monoclinic VTe2, freestanding sheet, 1 layer; HSE03; calculated electronic band gap: 0.00 eV
Bi4S5Se (C2/m), (010) surface, 8.1 Å film; DFT-r2SCAN; electron affinity (EA): 4.52 eV
orthorhombic Zn4HgS4Se (010) surface (#44), 7.8 Å film; DFT-HSE06; electron affinity (EA): 3.79 eV
tetragonal IrRb4O4 (#87); HISS (remark: not the ground state); maximum local spin moment: 1.540 μ_B
KZrF5 (Immm), (100) surface, 10.4 Å film; r2SCAN+D3(BJ)-ATM; surface energy per unit area: 0.39 J/m2
super-Cmcm InSb, Ag_In center (site 2 of 2), 1 in 12; DFT-r2SCAN (remark: doubtful: this method may have relaxed the cell to another structure than the given one); substitution energy: 0.62 eV
tetragonal InIr2Sr2Si (#99), Ba_Sr center (9-fold site), 1 in 8; DFT-HSE06; density of states within about 0.4 eV of the Fermi energy: 0.381 states/eV per atom
monoclinic Li3SbNi2O6 (#12), Li_i^0 center, 36-atom cell; r2SCAN+rVV10; total magnetization of the cell: 11.02 μ_B; maximum local spin moment: 1.640 μ_B
monoclinic ScLuLi4K2Sb4 (#12); DFT-PBEsol; atomic volume: 25.6 Å^3/atom
tetragonal In4CuAg3Te8 (#81), Si_In center (site 2 of 3), 1 in 8; DFT-HSE06; calculated largest energy gap near the Fermi level: 0.672 eV; calculated HOMO-LUMO gap: 0.000 eV
cubic GaMn2Mo (#225); MACE-MPA-0 (machine-learned potential); formation energy: -0.15 eV atom⁻¹
chalcopyrite As2GeZn, bromine atom occupying an arsenic lattice site, 1-in-16 replacement; DFT-HSE06; calculated largest energy gap near the Fermi level: 0.784 eV; calculated HOMO-LUMO gap: 0.784 eV; vs lab value: undoped As2GeZn (I-42d): band gap = 1.15 eV